Computed values

F5 K2 Mo1 [No. 15]; HSE06; calculated electronic band gap: 3.99 eV
Ca1 H1 [No. 129]; rev-vdW-DF2; calculated electronic band gap: 0.00 eV
Cl6 In1 Na3 [No. 163]; HSE06; calculated electronic band gap: 5.38 eV
MgBeGe2As4 [I-4]; HSE06; calculated electronic band gap: 1.27 eV
ordered MoTe0.5Se1.5 [No. 11]; HSE06; calculated electronic band gap: 1.19 eV; vs experiment: MoTe0.5Se1.5 (alloy, P63/mmc): optical gap = 1.42 eV (1 layer, photoluminescence peak)
CdInAsS [R3m]; an optimally tuned hybrid with spin-orbit coupling; calculated electronic band gap: 0.95 eV
BaTi6O13 [P-1]; HSE06; calculated electronic band gap: 4.38 eV
ErNbO4 [C2/c]; DD-r²SCANH (remark: 4f levels left out); calculated electronic band gap: 6.05 eV
In1 Ir1 O6 Sc1 [No. 150]; r2SCAN; calculated electronic band gap: 0.78 eV
ThBi2 [Pnma]; HSE06; calculated electronic band gap: 0.00 eV
As1 Er1 O1 Zn1 [No. 129]; HSE06 (remark: 4f levels left out); calculated electronic band gap: 1.74 eV
Mg1 Ni1 O6 Si2 [No. 15]; HSE06; calculated electronic band gap: 5.78 eV